KCO2H (Cmcm) (+1% biaxial strain in the (100) plane) was studied in r2SCANh (remark: doubtful: the result may owe much to the strain of another method's geometry), where its photon energy at which the absorption coefficient reaches 10 μm⁻¹ equals 7.035 eV.
IrGe4 (P3121) (-3% biaxial strain in the (0001) plane) was studied in DFT-r2SCAN, where its lattice parameter along the a axis equals 6.048 Å, its length of lattice vector c equals 7.951 Å, its mass per unit volume equals 9.547 g/cm3, its average nearest-neighbor distance equals 2.519 Å, its minimum distance from Ir to its nearest neighbors equals 2.499 Å and its d_max from Ir to its first coordination shell equals 2.567 Å. In experiments on unstrained IrGe4 (hexagonal, P3121), a = 6.211, c = 7.772 Å.
matlockite-type BaFBr (No. 129) was studied in WC, where its computed Eg equals 4.65 eV. In experiments on BaFBr (P4/nmm), the optical gap is 7.6 eV (excitation spectrum threshold).
Within PET-OMat-S+D3(BJ) (machine-learned potential), tetragonal Zn3P2 (uniaxially strained by -2.4% along [001]) is found to have a V/N of 17.8 Å³ per atom. Experiment gives unstrained Zn3P2 (P42/nmc) a volume of 18.59 Å³/atom (diffraction).
Within DFT-HSE06, CsCl-type PdAl (uniaxially strained by -0.5% along [111]) is found to have a N(E) within ~0.2 eV of EF of 0.258 states/eV per atom, a mean carrier speed at the Fermi energy of 12.74 10⁵ m/s, an energy difference ΔE with respect to the unstrained lattice of 0.210 meV atom⁻¹ and a stress along the uniaxial loading direction (positive for tension) of -0.926 GPa.
Within DFT-HSE06, InLaPd2 (No. 166) (remark: doubtful: it includes the strain energy of another functional's geometry) is found to have a ΔEf of -0.97 eV per atom.
CoTeMoO6 (P21212) was studied in evGW@r2SCAN (remark: not the ground state), where its computed Eg equals 3.97 eV.
Within MACE-MPA-0+D3(BJ) (machine-learned potential), Cu2ZnY2S5 (No. 8) (remark: without LO-TO splitting) is found to have a highest phonon wavenumber at q = 0 (without LO–TO splitting) of 359 cm⁻¹.
Cu2PtNiAl4 (No. 47) was studied in DFT-HSE06, where its N(E) within ~0.4 eV of EF equals 0.190 states/eV per atom.
ZrTaNb6 (No. 38) was studied in DFT-PBEsol, where its lowest zone-centre optic mode frequency (negative when imaginary) equals 89.01 cm⁻¹.
Within SCAN+rVV10, SrSi4O9 (No. 5) is found to have a ΔEf of -3.18 eV per atom.
scheelite-type CaMoO4 (I41/a) (at 6 GPa) was studied in DFT-HSE06, where its computed direct band gap equals 5.008 eV. When CaMoO4 (I41/a) at ambient pressure is measured, the band gap is 3.87 eV (powder, optical band gap).
Au8Ag3 (C2/m) (-3% biaxial strain in the (001) plane) was studied in DFT-r2SCAN, where its lattice parameter along the a axis equals 8.963 Å, its lattice parameter b equals 3.976 Å, its length of lattice vector c equals 10.99 Å, its mass per unit volume equals 16.62 g/cm3, its average nearest-neighbor distance equals 2.841 Å and its minimum distance from Ag to its nearest neighbors equals 2.838 Å.
AuInTeSe (No. 99) was studied in DFT-PBEsol, where its ΔEf equals -0.15 eV per atom.
Mn3CoPt4 (C2/m) was studied in PET-OMat-S (machine-learned potential) (remark: not the ground state), where its bulk modulus B equals 145 GPa.
Within GFN1-xTB (tight binding), ordered AlP0.625As0.375 (No. 38) (Amm2 atomic arrangement with 54% mixed pairs) is found to have a V/N of 21.4 Å³ per atom.